Q: What does PBEsol+D4 give for Ga3BN4 (P-43m)?
A: The maximum phonon frequency at Γ (simulation cell) is 742.7 cm⁻¹ and the energy of mixing ΔE_mix (reference states: GaN and BN, both in space group F-43m) is 188.8 meV per atom.

As measured, CuCrO2 (R-3m) has an ordered moment of 2.8 μB (for Cr, give or take 0.2, the largest moment of an elliptical helix, at 5 K, by neutron diffraction, on a single crystal).
Task: estimate the DFT-r2SCAN result for CuCrO2 (Cmcm) (+3% uniaxial strain along [100], other dimensions held).
Answer: maximum phonon frequency at Γ (simulation cell) 721.7 cm⁻¹, max. atomic spin moment ms 2.574 μB, E_strain 7.762 meV per atom and uniaxial stress σ (positive in tension) 7.481 GPa

Task: estimate the HSE06+D3 result for NaLiH6PtO6 (P3).
Answer: maximum phonon frequency at Γ (simulation cell) 3684 cm⁻¹ and energy of mixing ΔE_mix (reference states: Li2H6PtO6 and Na2H6PtO6, both in space group P-3) 12.34 meV per atom

Task: estimate the DFT-HSE06 result for RbSnInBr2Cl4 (C2).
Answer: maximum phonon frequency at Γ (simulation cell) 238.2 cm⁻¹

Task: estimate the DFT-HSE06 result for CdZn2S2Se (Imm2).
Answer: maximum phonon frequency at Γ (simulation cell) 308.3 cm⁻¹

Q: What does r²SCAN+D3(BJ) give for CuCl3 (C2/m) (-2.4% uniaxial strain along [001])?
A: The maximum phonon frequency at Γ (simulation cell) is 298.4 cm⁻¹, the max. atomic spin moment ms is 0.780 μB, the E_strain is 0.939 meV per atom and the uniaxial stress σ (positive in tension) is -0.595 GPa.

Q: What does DFT-PBEsol give for CsInS2 (C2/c)?
A: The maximum phonon frequency at Γ (simulation cell) is 336.8 cm⁻¹.

Q: What does r²SCAN+D3(BJ) give for Au2H2SeS (Cm) (remark: doubtful: it relaxed to a cell whose proportions differ from the given one's by over 8%)?
A: The maximum phonon frequency at Γ (simulation cell) is 2522 cm⁻¹ and the energy of mixing ΔE_mix (reference states: AuHS and AuHSe, both in space group Aem2) is 4.108 meV per atom.

Task: estimate the DFT-HSE06 result for Cs2H2TeSe (P1).
Answer: maximum phonon frequency at Γ (simulation cell) 2386 cm⁻¹

Q: What does SevenNet-l3i5 (machine-learned potential) give for Ag2CoSnS4 (I-42m) ((100)-plane biaxial strain: -1.6%)?
A: The maximum phonon frequency at Γ (simulation cell) is 284.7 cm⁻¹, the E_strain is 1.472 meV per atom and the ⟨σ∥⟩ (tension positive) is -0.631 GPa.

Task: estimate the PET-MAD-S 1.6 (machine-learned potential) result for Zr3NbN4 (Pm-3m).
Answer: maximum phonon frequency at Γ (simulation cell) 472.0 cm⁻¹

Q: What does DFT-r2SCAN give for GaAl4PN4 (P1)?
A: The maximum phonon frequency at Γ (simulation cell) is 684.2 cm⁻¹ and the energy of mixing ΔE_mix (reference states: GaAl4P5 and GaAl4N5, both in space group I-4) is 151.9 meV per atom.

Task: estimate the DFT-PBEsol result for HgCd3Te4 (Pmm2).
Answer: maximum phonon frequency at Γ (simulation cell) 153.3 cm⁻¹

Q: What does PET-OMat-S (machine-learned potential) give for ScZrRuCu (Imm2)?
A: The maximum phonon frequency at Γ (simulation cell) is 254.7 cm⁻¹.

Task: estimate the HISS result for hexagonal Gd2O3.
Answer: maximum phonon frequency at Γ (simulation cell) 606.2 cm⁻¹ and max. atomic spin moment ms 6.917 μB

Task: estimate the PET-OMat-S (machine-learned potential) result for FeTaO4 (I-4m2) ((001)-plane biaxial strain: -3.6%).
Answer: maximum phonon frequency at Γ (simulation cell) 976.7 cm⁻¹, E_strain 29.01 meV per atom and ⟨σ∥⟩ (tension positive) -10.23 GPa

Task: estimate the r²SCAN+D3(BJ)-ATM result for SiO2 (I-42d).
Answer: maximum phonon frequency at Γ (simulation cell) 1122 cm⁻¹

Q: What does DFT-PBEsol give for ordered Mg0.75Cd0.25Te (P-43m)?
A: The maximum phonon frequency at Γ (simulation cell) is 266.4 cm⁻¹ and the energy of mixing ΔE_mix (reference states: CdTe and MgTe, both in space group F-43m) is 2.036 meV per atom.

Q: What does PET-OMat-S (machine-learned potential) give for Ga2Te2Se (I41md)?
A: The maximum phonon frequency at Γ (simulation cell) is 264.0 cm⁻¹.

Task: estimate the DFT-PBEsol result for Rb2TlI3 (Immm).
Answer: maximum phonon frequency at Γ (simulation cell) 89.44 cm⁻¹

Q: What does DFT-PBEsol give for BeMg3Te4 (P-43m)?
A: The maximum phonon frequency at Γ (simulation cell) is 409.7 cm⁻¹.

Q: What does PET-MAD-S 1.6 (machine-learned potential) give for CdGeAsP (I212121)?
A: The maximum phonon frequency at Γ (simulation cell) is 351.1 cm⁻¹ and the energy of mixing ΔE_mix (reference states: CdGeP2 and CdGeAs2, both in space group I-42d) is 4.712 meV per atom.

Q: What does GFN1-xTB (tight binding) give for SiGe (Imm2)?
A: The maximum phonon frequency at Γ (simulation cell) is 405.2 cm⁻¹.

Q: What does DFT (LDA) give for CuGaTeSe (Cc)?
A: The maximum phonon frequency at Γ (simulation cell) is 242.0 cm⁻¹ and the energy of mixing ΔE_mix (reference states: CuGaSe2 and CuGaTe2, both in space group I-42d) is 11.93 meV per atom.

Q: What does DFT-r2SCAN give for La4Te2Se2H3F (Cm)?
A: The maximum phonon frequency at Γ (simulation cell) is 965.6 cm⁻¹ and the energy of mixing ΔE_mix (reference states: La2TeSeH2 and La2TeSeF2, both in space group P-6m2) is 2.705 meV per atom.

Q: What does rVV10 give for CaClAt (P4/nmm)?
A: The maximum phonon frequency at Γ (simulation cell) is 241.8 cm⁻¹.

Task: estimate the DFT-r2SCAN result for Sn3Pb5O12 (P1).
Answer: maximum phonon frequency at Γ (simulation cell) 624.6 cm⁻¹ and energy of mixing ΔE_mix (reference states: Pb2O3 and Sn2O3, both in space group P21/c) -74.20 meV per atom

Q: What does PET-OMat-S (machine-learned potential) give for Fe3Pt2Ni (P4/mmm)?
A: The maximum phonon frequency at Γ (simulation cell) is 255.3 cm⁻¹.

Task: estimate the HISS result for ordered Sn0.25Si0.25Ge0.5 (P-4m2).
Answer: maximum phonon frequency at Γ (simulation cell) 399.7 cm⁻¹ and energy of mixing ΔE_mix (reference states: SiGe and SnGe, both in space group F-43m) 51.36 meV per atom

Q: What does rVV10 give for ordered InGaTe0.5S2.5 (Cm)?
A: The maximum phonon frequency at Γ (simulation cell) is 358.4 cm⁻¹ and the energy of mixing ΔE_mix (reference states: InGaS3 and InGaTe3, both in space group Cmc21) is 12.44 meV per atom.

Q: What does rigid-ion Morse (force field) give for cubic BaTiO3 (Pm-3m)?
A: The maximum phonon frequency at Γ (simulation cell) is 771.9 cm⁻¹.

Q: What does DFT-PBEsol give for K2RuO2Cl4 (I4/mmm)?
A: The maximum phonon frequency at Γ (simulation cell) is 894.5 cm⁻¹.